| crystal | space group | case | functional | remark | result | experimental value |
|---|---|---|---|---|---|---|
| CsCd4P2As | P4/mmm | - | PBEsol+D3(BJ) | - | mean atomic volume 24.3 Å³ per atom | - |
| Al4SnSiSe2 | I-4 | - | AFQMC | - | atomization energy per atom 3.808 eV atom⁻¹ | - |
| Ti2TaSn | Fm-3m | - | DFT (PBEsol) | - | minimum optical phonon frequency ω_min at the Γ point (imaginary modes negative) 134.8 cm⁻¹; electron-phonon coupling strength λ 0.410; 300 K electron mean free path 3.486 nm | - |
| MoVSe4 | P-6m2 | - | HISS | doubtful: the gap is so narrow that the bands may be crossed or inverted | computed band gap Eg 0.13 eV | - |
| Sr2MnO2F2 | I4/mmm | - | MACE-MPA-0 (machine-learned potential) | not the ground state; doubtful: it relaxed to a cell whose proportions differ from the given one's by over 8% | minimum optical phonon frequency ω_min at the Γ point (imaginary modes negative) 108.5 cm⁻¹ | - |
| ZrVS4 | Cm | on the lattice of ZrMoS4 | rVV10 | - | total magnetic moment per atom 0.18 μ_B/atom | - |
| Ba2LaTaO6 | C2/m | - | MACE-MPA-0 (machine-learned potential) | - | mean atomic volume 16.6 Å³ per atom | - |
| SnPb3STeSe2 | Pmm2 | +2% uniaxial strain along [100] | DFT (PBEsol) | without LO-TO splitting | maximum zone-center phonon frequency (no LO-TO splitting) 177 cm⁻¹ | - |
| VNi5 | F-43m | on the lattice of ZrNi5 | HSE06 hybrid DFT | - | computed band gap Eg 0.00 eV | - |
| ZrCo2In | Immm | - | HSE06 hybrid DFT | - | N(E) within ~0.4 eV of EF 0.380 states/eV per atom; spin polarization ratio near the Fermi energy -43.03 %; maximum site-projected spin moment 1.881 μB | - |
| InAl3AsSb3 | Cm | at 2 GPa | DFT (PBEsol) | - | mean atomic volume 27.8 Å³ per atom | - |
| BN | Fmm2 | +4.5% shear strain between [100] and [010] | r²SCAN+rVV10 | - | E(ε) − E(0) 0.673 meV/atom; tangential stress 0.540 GPa | - |
| SnSi3 | P2/m | on the lattice of GeSi3 | optB86b-vdW | - | N(E) within ~0.2 eV of EF 0.069 states/eV per atom | - |
| In3GaN4 | P-4m2 | - | r2SCAN meta-GGA | - | D_calc 6.752 g/cm^3; nearest-neighbor distance averaged over all atoms 2.092 angstrom; a-axis length 3.434 angstrom; lattice constant c 9.805 angstrom; avg. NN distance at the N site (4 neighbors) 2.112 angstrom | - |
| InGa2P2As | I-4m2 | at 0.5 GPa | PET-MAD-S 1.6 (machine-learned potential) | without LO-TO splitting | maximum zone-center phonon frequency (no LO-TO splitting) 346 cm⁻¹ | - |
| YOF | Pnma | - | DFT (PBEsol) | - | G_Hill 48.56 GPa; modulus of elasticity (Hill average) 125.2 GPa; Poisson's ratio from the Hill-averaged bulk and shear moduli 0.289; longitudinal wave velocity of the polycrystalline aggregate 5.660 km/s; polycrystalline shear wave velocity 3.084 km/s | - |
| BiRhI6 | C2 | - | SevenNet-l3i5+D3(BJ) (machine-learned potential) | - | minimum optical phonon frequency ω_min at the Γ point (imaginary modes negative) 29.80 cm⁻¹ | - |
| VSeTe | P3m1 | - | PBEsol+SOC | - | total magnetic moment per atom 0.33 μ_B/atom | - |
| Mg3Y6Al2In | Immm | +4.5% shear strain between [010] and [001] | r²SCAN+SOC | - | computed band gap Eg 0.00 eV | - |
| Ti2ZnGe3 | Amm2 | +1% biaxial strain in the (100) plane | r²SCAN+SOC | - | N(E) within ~0.2 eV of EF 0.474 states/eV per atom; E(ε) − E(0) 1.931 meV/atom; half-trace of the in-plane stress tensor (compression negative) 1.911 GPa | - |
| alpha-SnS | Pnma | -2% uniaxial strain along [001] | r2SCAN meta-GGA | - | a-axis length 11.45 angstrom; b lattice parameter 3.985 angstrom; lattice constant c 4.459 angstrom; D_calc 4.922 g/cm^3; nearest-neighbor distance averaged over all atoms 2.627 angstrom; distance from sulfur to the closest atom in its first coordination shell 2.627 angstrom | SnS (Pnma): a = 11.32, b = 4.05, c = 4.242 Å (diffraction, on the paper's own axes); unstrained SnS (herzenbergite, Pnma): density = 5.197 g/cm³ (calculated from cell, X-ray) |
| HfFe5 | F-43m | +2.4% uniaxial strain along [110] | r2SCAN meta-GGA | without LO-TO splitting | maximum zone-center phonon frequency (no LO-TO splitting) 402 cm⁻¹ | - |
| Hf3TiGe2 | Fmm2 | - | OFR2 | - | N(E) within ~0.2 eV of EF 0.396 states/eV per atom | - |
| SrBaTi2N4 | P4mm | - | r2SCAN meta-GGA | - | D_calc 5.111 g/cm^3; nearest-neighbor distance averaged over all atoms 2.119 angstrom; a-axis length 3.938 angstrom; lattice constant c 7.891 angstrom; avg. NN distance at the Ba site (5 neighbors) 2.780 angstrom | - |